First-principles data

| crystal | space group | case | functional | remark | result | experiment |
|---|---|---|---|---|---|---|
| Mg3Cd2ZnTe6 | P-4m2 | neutral Zn-on-Mg antisite (site 2 of 2), 48-atom cell, from the pure elements | r²SCAN+rVV10 | - | defect formation energy 1.05 eV | - |
| Al2C2CrTa3 | P3m1, no. 156 | neutral Ta vacancy defect (Vac_Ta) (site 2 of 3), 32-site supercell | DFT (PBEsol) | - | density of states within about 0.4 eV of the Fermi level 0.464 states/eV per atom | - |
| HfO8Ti2W | C2, no. 5 | - | r²SCAN+D3(BJ) | - | density of states within about 0.4 eV of the Fermi level 0.355 states/eV per atom; spin polarisation near the Fermi level 81.24 %; largest spin moment on one atom 0.596 μB | - |
| (0001)-oriented Pd3Se2 surface | R32, no. 155 | 5.2 Å thin film | r2SCAN meta-GGA | - | work function 5.36 eV | - |
| Ga4InRhY | P4/mmm, no. 123 | neutral In antisite on the Rh site (In_Rh), 28-site supercell | r2SCAN meta-GGA | - | mean outward shift of the defect site's first shell of neighbours 0.157 Å; largest shift of a host atom 0.157 Å | - |
| AlGa2P3 | Pm, no. 6 | neutral Al vacancy defect (Vac_Al) (site 1 of 2), pure-element reservoirs, 24-atom supercell | DFT-LDA | doubtful: it includes the strain energy of another functional's geometry | defect formation energy 4.85 eV | - |
| chalcopyrite ZGP | - | Rh atom occupying a Zn lattice site (Rh_Zn), x_Rh = 25% | HSE06 hybrid DFT | doubtful: the cell isn't fully relaxed | theoretical widest gap near the Fermi level 0.510 eV; theoretical gap between filled and empty levels 0.000 eV | undoped ZnGeP2 (I-42d): band gap 2.0 eV (single crystal, absorption edge and electroreflectance) |
| PtSnS | Pca21 | - | DFT (PBEsol) | - | shear modulus (Hill average) 66.93 GPa; Young's modulus (Hill average) 172.0 GPa; Poisson's ratio (Hill average) 0.285; longitudinal speed of sound in a polycrystal 4.705 km/s; transverse speed of sound in a polycrystal 2.579 km/s | - |
| Y2NiGe3 | P6/mmm | Pt substituting for Ni, 1 in 4 | DFT-LDA | doubtful: it includes the strain energy of another functional's geometry | substitution energy -0.53 eV | - |
| AgP2ScSe6 | - | Te atom occupying a Se lattice site (Te_Se) in a sheet, site fraction 1/18 | DFT-LDA | - | ionization energy 5.79 eV | - |
| CaGaInLa | F-43m, no. 216 | - | DFT (PBEsol) | - | lowest optical phonon at the zone centre (negative if imaginary) 97.12 cm⁻¹ | - |
| SrAg2GeS4 | I222 | (001) surface, 3.8 Å film | optB88-vdW | - | ionization energy 5.79 eV | - |